Calculated properties

[HSE06 hybrid DFT] europium(II) hydride [Pnma] (remark: doubtful: it includes the strain energy of another functional's geometry): enthalpy of formation = -0.61 eV per atom
[r2SCAN meta-GGA] CaTi2WO8 [C2/m]: enthalpy of formation = -2.98 eV per atom
[HSE06+D3(BJ)] Ti2PS2 [R-3m] (remark: doubtful: it includes the strain energy of another functional's geometry): enthalpy of formation = -1.44 eV per atom
[MACE-MPA-0+D3(BJ) (machine-learned potential)] lithium tantalate [Cmcm]: enthalpy of formation = -2.70 eV per atom [experimental value: LiTaO3 (rhombohedral, R3c): formation enthalpy = -1416 kJ/mol (powder, 298 K, oxide melt solution calorimetry with thermochemical cycle)]
[r2SCAN meta-GGA] Al2GaLa2Si3 [Pm]: enthalpy of formation = -0.49 eV per atom
[BLYP] Ir2Cr [P-62m] (remark: doubtful: it includes the strain energy of another functional's geometry): enthalpy of formation = -0.11 eV per atom
[WC] sodium tetrathiotantalate [I-42m] (remark: doubtful: it includes the strain energy of another functional's geometry): enthalpy of formation = -1.16 eV per atom
[PET-OMat-S (machine-learned potential)] Mn3C2 [R-3c]: enthalpy of formation = -0.09 eV per atom